tetragonal ordered InAs₀.₅P₀.₅ (P4̄m2, #115) was studied in HSEsol, where its average volume per atom equals 26 Å3/atom.
orthorhombic HfI₂ (Pmn2₁, #31) was studied in HSE06, where its average volume per atom equals 35 Å3/atom.
triclinic AgVF₇ (P1̄, #2) was studied in r²SCAN+U, where its average volume per atom equals 15 Å3/atom.
YbMg4Te5 (I-4) was studied in r²SCAN+rVV10, where its average volume per atom equals 35 Å3/atom.
When Li2ZrF6 (P-31m) is measured, the volume is 11.12 Å³/atom (diffraction). trigonal Li₂ZrF₆ (P3̄1m, #162) was studied in PBE, where its average volume per atom equals 12 Å3/atom.
Within HSE06, Cs2RbTaS4 (Pnma) is found to have an average volume per atom of 36 Å3/atom.
Within r²SCAN+U, Rb2NaCeF6 (Fm-3m) is found to have an average volume per atom of 18 Å3/atom.
Within r2SCAN, tetragonal IrOs₂O₆ (P4₂/mnm, #136) is found to have an average volume per atom of 11 Å3/atom.
Within PBE, Li2ZnCr2O8 (P-4) is found to have an average volume per atom of 15 Å3/atom.
rhombohedral NaCoAlF₆ (R3, #146) was studied in r²SCAN+U, where its average volume per atom equals 12 Å3/atom.
Within r²SCAN+rVV10, tetragonal Cs₂KAuF₆ (I4/mmm, #139) is found to have an average volume per atom of 20 Å3/atom.
hexagonal Na₄Cu₄Se₃S (P6₃/mmc, #194) was studied in r2SCAN, where its average volume per atom equals 19 Å3/atom.